Computed values

## CdGe2Br6 (space group C2/m, No. 12)
rVV10 results
volume per atom: 29.9 Å3/atom

## intermetallic RhTi3 (space group Pm-3m, No. 221)
r2SCAN results
volume per atom: 15.9 Å3/atom

## ordered In0.8Ga0.2N (space group Imm2, No. 44)
r2SCAN results
volume per atom: 14.7 Å3/atom

## InGaAl2P4 (indium gallium aluminum phosphide) (space group Pmm2, No. 25)
PBEsol results
volume per atom: 21.5 Å3/atom

## SnZnS2 (tin zinc sulfide) (space group C2, No. 5)
r2SCAN results
volume per atom: 22.9 Å3/atom

## NaNO2 (space group Amm2)
vdW-DF3-opt2 results
volume per atom: 13.0 Å3/atom
observed: NaNO2 (Imm2): volume = 13.92 Å³/atom (diffraction)

## K2LiOCl (space group P4/mmm)
LDA results
volume per atom: 19.6 Å3/atom

## Zr2TiS3H3Cl3 (space group Cm, No. 8)
r²SCAN+D3(BJ) results
volume per atom: 16.2 Å3/atom

## Ti5Pt (space group Cmmm)
r2SCAN results
volume per atom: 16.4 Å3/atom

## CS2 (space group C2/c)
HSE06+D3(BJ) results
volume per atom: 26.3 Å3/atom

## ZrRuN (zirconium ruthenium nitride) (space group P4/nmm, No. 129)
HSE06 results
volume per atom: 12.6 Å3/atom

## ordered Al0.5In0.5N (space group P-4m2, No. 115), +3% uniaxial deformation along [100]
SOGGA11 results
volume per atom: 12.9 Å3/atom

## CsAgTe (cesium silver telluride) (space group P4/nmm, No. 129)
PET-OMAD-S (machine-learned potential) results
volume per atom: 33.7 Å3/atom

## Ta3AlC2 (space group P63/mmc), +0.5% uniaxial strain along [1-100]
PBEsol results
volume per atom: 13.1 Å3/atom
observed: unstrained Ta3AlC2 (P63/mmc): volume = 13.18 Å³/atom (293 K, diffraction)

## LuAl2N3 (lutetium aluminum nitride) (space group Imm2, No. 44)
HSE06 results
volume per atom: 12.3 Å3/atom

## intermetallic Mg2YAg3 (space group P4/mmm, No. 123)
optB88-vdW results
volume per atom: 20.0 Å3/atom